DFT results

GGA-PBEsol gives SnGe2SiO8 (P2/m) (-1% biaxial strain in the (001) plane) a volume of 9.6 Å³/atom.
MACE-MPA-0 (machine-learned potential) predicts that zirconium silicate (P2_1, #4) has a volume of 10.1 Å³/atom. When ZrSiO4 (I41/amd) is measured, the volume is 10.88 Å³/atom (diffraction).
PET-OMat-S (machine-learned potential) gives MnCuB8 (C2/m, #12) (external pressure of 1.5 GPa) a volume of 7.7 Å³/atom.
PET-OMat-S+D3(BJ) (machine-learned potential) gives CsCu2Cl3 (Cmcm, #63) ((001) biaxial strain, ε = +0.8%) a volume of 25.5 Å³/atom. In experiments on unstrained CsCu2Cl3 (Cmcm), the volume is 26.32 Å³/atom (diffraction).